Formula, Symmetry, Case, Method, Remark, Result, experimental value
Nb4Al3, I4/mmm, +3% biaxial strain in the (001) plane, r²SCAN, -, lattice strain perpendicular to the (001) planes -2.029 %, -
double perovskite strontium aluminum tantalate, -, +1.5% isotropic strain within the (110) plane, PBEsol, doubtful: two programs disagree under PBEsol, optical constant k at λ = 193 nm 0.673, -
Ba5Ga5Cd, P-6m2, -, PET-OMAD-S (machine-learned potential), -, C44 13.48 GPa; polycrystalline Poisson's ratio ν (Hill average) 0.241; longitudinal sound velocity v_l (polycrystalline) 2.885 km/s; isotropic aggregate V_S 1.686 km/s; Debye temperature from elastic constants 178.9 K, -
chromium rhodium sulfide (CrRh2S4), Fd-3m, -, PBEsol, -, a-axis length 9.758 angstrom; mass density 5.520 g cm⁻³; avg. NN distance r_NN 2.285 angstrom, -
RbKMgSnTe4, P4222, -, MACE-MPA-0 (machine-learned potential), -, E_form -0.70 eV per atom, -
ordered Ta0.5Nb0.5As, Cm, -, revTPSS, doubtful: it includes the strain energy of another functional's geometry, E_form -0.43 eV per atom, -
Ag4Pb intermetallic, C2/m, -, r²SCAN+SOC, -, E_form 0.08 eV per atom, -
C6H10INO2, P-1, at 4 GPa, r²SCAN+D3(BJ), doubtful, electron effective mass 2.92 m_e, -
Fe6In2N, Fm-3m, -, v2-sregTM, -, magnetization M 1.30 μ_B/atom, -
RbCr5S8, C2/m, "+1.5% biaxial strain in the (001) plane, other dimensions held", PET-OMat-S (machine-learned potential), -, "ΔE vs. the undeformed cell 4.085 meV per atom; average in-plane normal stress (+ tensile, − compressive) 2.194 GPa", -
chalcopyrite copper indium telluride, -, -, LDA, -, average volume per atom 29.3 A^3/atom, volume = 29.33 Å³/atom (diffraction)
Ti4Au3 intermetallic, I4/mmm, -, GAM, -, average volume per atom 17.5 A^3/atom, -
copper scandium selenide (CuScSe2), P3m1, -, PET-OMAD-S+D3(BJ) (machine-learned potential), -, G_H 29.80 GPa; E_VRH 80.31 GPa; C11 139.2 GPa; C12 64.32 GPa; C13 61.86 GPa; C33 135.4 GPa, -
indium gallium sulfide (InGaS3), P6_1, at 4.5 GPa, HSE06, -, average volume per atom 21.6 A^3/atom, -
Ti3Mo2Cu intermetallic, P-3m1, -, EAM (force field), -, G_H 61.45 GPa; E_VRH 160.3 GPa; C11 234.6 GPa; C12 92.74 GPa; C13 79.91 GPa; C33 256.9 GPa, -
TaTiNbW4Cr, R-3m, R-3m order with 100% unlike pairs, HSE06, -, theoretical VBM–CBM gap 0.00 eV, -
NbWCN, Pm, -0.5% biaxial strain in the (001) plane, r²SCAN, -, average volume per atom 12.8 A^3/atom, -
RbKMg2BiSb, Aem2, -, PBEsol, -, average volume per atom 33.3 A^3/atom, -
Au3In4Sn intermetallic, P4mm, -, optB88-vdW, -, electronic density of states near the Fermi level (within about 0.2 eV) 0.349 states/eV per atom, -
plutonium dodecaboride, Fm-3m, -, HSE06, -, average volume per atom 8.0 A^3/atom, -
Mg2La2Sb2As, I4/mmm, -, PBEsol, -, C33 113.9 GPa; C44 21.10 GPa; polycrystalline Poisson's ratio ν (Hill average) 0.251; longitudinal sound velocity v_l (polycrystalline) 4.228 km/s; isotropic aggregate V_S 2.439 km/s; Debye temperature from elastic constants 265.3 K, -
InAl3P2Sb2, Cmm2, -, MACE-MPA-0 (machine-learned potential), -, lowest zone-centre optic mode frequency (negative when imaginary) 66.24 1/cm, -
uranium iron silicide (UFe4Si4), I4/m, +2.4% isotropic strain within the (001) plane, PBEsol, not the ground state, a-axis length 7.744 angstrom; lattice parameter c 4.055 angstrom; mass density 7.836 g cm⁻³; avg. NN distance r_NN 2.346 angstrom; largest U–ligand distance in the first coordination shell 3.191 angstrom, -
C5FeTe5, C2/c, -, rVV10, without LO-TO splitting, highest optical phonon frequency at Γ 1027 1/cm, -